DFT-PBEsol run on Co3Pd [C2/m] finished: calculated energy gap = 0.00 eV
DFT-PBEsol run on monoclinic Mg3SnO4 [Cm], fixed Mg3ZnO4 cell finished: calculated minimum direct energy gap = 1.492 eV
PET-OMAD-S (machine-learned potential) run on hexagonal Na3P [P63/mmc] finished: c44 = 11.10 GPa, Poisson's ratio ν_H in the Hill approximation = 0.252, polycrystalline longitudinal elastic wave velocity v_l = 4.960 km s⁻¹, aggregate shear-wave velocity V_S = 2.857 km s⁻¹, Debye temperature from elastic constants = 331.3 K
DFT-PBEsol run on β-MnO2, +1.2% (001) biaxial strain finished: N(E_F) = 0.238 states/eV per atom, max. atomic spin moment m_s = 2.139 μB, energy relative to the unstrained structure = 3.536 meV/atom, ⟨σ_∥⟩ (tension positive) = 5.163 GPa [experimental value: unstrained MnO2 (P42/mnm): ordered moment = 2.34 μB (for Mn)]
DFT-PBE run on orthorhombic Cd3SSeTe [Imm2], +2% biaxial (001) strain at constant perpendicular cell length finished: calculated minimum direct energy gap = 0.394 eV
DFT-PBE run on Zr9W3MoCo [P63/mmc] finished: volume = 20.3 Å³/atom
PET-OMat-S (machine-learned potential) run on hexagonal In2GaAlS6 [P-6m2], at a pressure of 0.5 GPa finished: volume = 21.3 Å³/atom
MACE-MPA-0 (machine-learned potential) run on monoclinic HfSnS2Se2 [Cm], +0.8% (001) biaxial strain finished: volume = 26.1 Å³/atom
DFT-PBE run on GeSiCSn [Cm], -3% biaxial strain in the (001) plane finished: cell parameter a = 13.11 angstrom, b-axis lattice constant = 3.688 angstrom, unit-cell parameter c = 6.572 angstrom, mass density = 5.320 g/cm^3, average nearest-neighbor distance = 2.102 angstrom, shortest Si–neighbor distance in the first coordination shell = 1.920 angstrom
DFT-PBE run on orthorhombic TaW2ReSe8 [Pmm2], under uniaxial strain of +0.8% in the [001] direction finished: calculated energy gap = 0.00 eV
DFT-r2SCAN run on CoNi7Ge4Si4 [Pm], +2% biaxial strain in the (010) plane finished: density of states N(E) averaged over approximately E_F ± 0.4 eV = 0.294 states/eV per atom, energy relative to the unstrained structure = 2.236 meV/atom, ⟨σ_∥⟩ (tension positive) = 1.583 GPa
DFT-PBEsol run on AgLiMn2O4 [Pmm2], on the lattice of NaLiMn2O4 (remark: doubtful) finished: density of states N(E) averaged over approximately E_F ± 0.2 eV = 0.143 states/eV per atom, spin polarization ratio near the Fermi energy = 46.61 %
PET-MAD-S 1.6 (machine-learned potential) run on Ga2AlNAs2 [I-4m2] (remark: without LO-TO splitting) finished: top zone-centre optical mode = 489 1/cm
DFT-PBEsol run on WSSe, sheet (remark: doubtful) finished: conduction band minimum below the vacuum level = 3.98 eV
rVV10 run on BaSnO2 [Cmc21] finished: ΔH_f = -2.11 eV atom⁻¹
DFT-PBEsol run on NbW [Cmmm] finished: volume = 16.4 Å³/atom
DFT-r2SCAN run on ZnO [F-43m] finished: volume = 11.9 Å³/atom [experimental value: ZnO (P63mc): volume = 11.80 Å³/atom (diffraction)]
revTPSS run on cubic Cs2PbF6 [Fm-3m], at a pressure of 0.5 GPa finished: calculated energy gap = 4.19 eV
PBE+D3(BJ) run on trigonal SnReS2Se2 [P3m1], +1.5% biaxial (0001) strain at constant perpendicular cell length finished: density of states N(E) averaged over approximately E_F ± 0.2 eV = 0.407 states/eV per atom, energy relative to the unstrained structure = 5.487 meV/atom, ⟨σ_∥⟩ (tension positive) = 2.996 GPa
PET-OMat-S (machine-learned potential) run on SbInP2 [Cm] finished: VRH shear modulus G = 17.27 GPa, Young's modulus (Voigt–Reuss–Hill average) = 43.44 GPa
DFT-PBE run on C14 TaCo2 [P63/mmc], ferromagnetically ordered finished: volume = 12.7 Å³/atom [experimental value: TaCo2 (Fd-3m): volume = 12.59 Å³/atom (diffraction)]
DFT-PBE run on tetragonal Sr2BiTaO6 [I4/m] (remark: doubtful: it includes the strain energy of another functional's geometry) finished: ΔH_f = -2.53 eV atom⁻¹
DFT-PBEsol run on tetragonal W2Si [I4/mcm], fixed Ta2Si cell finished: density of states N(E) averaged over approximately E_F ± 0.2 eV = 0.658 states/eV per atom
PET-OMat-S+D3(BJ) (machine-learned potential) run on tetragonal Bi2O2Se [I4/mmm], under uniaxial strain of -0.8% in the [001] direction finished: volume = 18.3 Å³/atom [experimental value: unstrained Bi2O2Se (I4/mmm): volume = 18.49 Å³/atom (diffraction)]